Compound; Space group; System; Method; Remark; Result; measured
orthorhombic Cd₂SbTaAs₄; Pmm2; -; PET-OMAD-S+D3(BJ) (machine-learned potential); without LO-TO splitting; highest zone-center phonon 275 cm⁻¹; -
KAgO; I4/mmm; -; PBE+D4; -; hole mass (harmonic mean over directions) 2.827 m_e; -
orthorhombic NaCuH₂S₂; Pccm; biaxial ε∥ = -1%, (010) plane; PBE+D3; -; calculated smallest direct gap 1.638 eV; -
tetragonal PtCuAl₄; P4/mmm; -; DFT (PBEsol); -; volume 16.7 Å³ per atom; -
tetragonal thallium monosulfide; I4/mcm; -; PET-OMAD-S (machine-learned potential); -; volume 25.2 Å³ per atom; volume = 25.76 Å³/atom (diffraction)
LiBeAs; P4/nmm; +2.25% biaxial strain in the (110) plane; DFT (PBE); -; static dielectric constant 17.3; -
trigonal MgCoO₂; P3m1; constrained to the MgMnO₂ lattice; DFT (PBE); -; bulk modulus 91 GPa; -
cubic potassium hexabromoselenate(IV) (K₂SeBr₆); Fm3̄m; biaxial ε∥ = +2.25%, (001) plane; SevenNet-l3i5 (machine-learned potential); -; volume 34.5 Å³ per atom; unstrained K2SeBr6 (Fm-3m): volume = 30.91 Å³/atom (diffraction)
trigonal ordered ZnS₀.₇₅Se₀.₂₅; P3m1; -; revPBE+D3; -; calculated band gap 1.84 eV; -
monoclinic KCr₃As₅O₁₉; Cm; -; PBE+U; -; volume 15.3 Å³ per atom; -
rock-salt YP; Fm-3m; -; WC; -; calculated band gap 0.00 eV; band gap = 1.0 eV
ScTaNi2Ga2; Pmc21; on the lattice of ScTaPt2Ga2; r2SCAN meta-GGA; -; "mean distance to the nearest neighbour 2.537 Å; mean distance from the Ni site to its first shell of neighbours 2.800 Å"; -
tetragonal SnCd₂Te₃; I4/mmm; -; DFT (PBE); -; volume 29.7 Å³ per atom; -
lead diiodide (PbI₂); -; isolated sheet; DFT (PBEsol); -; calculated smallest direct gap 2.815 eV; -
stannous oxide (SnO); -; isolated sheet, +2.4% uniaxial strain along the shortest lattice vector; r2SCAN meta-GGA; -; electron effective mass 0.98 electron masses; -
monoclinic YSc₄InN₆; Cm; -; PET-OMAD-S (machine-learned potential); -; bulk modulus 187 GPa; -
monoclinic VSnTe₄; P2/m; strained +0.75% in shear between [100] and [010]; rVV10; -; "density of states within about 0.4 eV of the Fermi level 0.740 states/eV per atom; largest spin moment on one atom 1.210 μB; energy relative to the unstrained cell 0.042 meV/atom; shear stress 0.059 GPa"; -
YN; P63/mmc; -; DFT (PBEsol); -; bulk modulus 139 GPa; -
trigonal Pb₂MgSe₃; P3̄m1; -; DFT-LDA; -; volume 24.9 Å³ per atom; -
tetragonal perovskite potassium niobium oxide; -; biaxial ε∥ = -2.4%, (001) plane; HSE06@PBE; -; calculated band gap 3.63 eV; -
orthorhombic KLi₂AuO₂; Ama2; -; r2SCAN meta-GGA; doubtful: it includes the strain energy of another functional's geometry; energy relative to the I4mm order 182.2 meV/atom; -
orthorhombic Co₃Al; Immm; -; DFT (PBEsol); -; magnetic moment 1.08 μB per atom; -
orthorhombic Na₂ZnBr₄; Pnma; biaxial ε∥ = -0.8%, (001) plane; DFT (PBEsol); -; "hole mass (harmonic mean over directions) 1.051 m_e; energy relative to the unstrained cell 0.415 meV/atom; mean in-plane stress, positive in tension -0.178 GPa"; -
monoclinic ordered Mg₀.₇₅Zn₀.₂₅O; C2/m; -; PBEsol+D3(BJ); -; calculated band gap 3.23 eV; -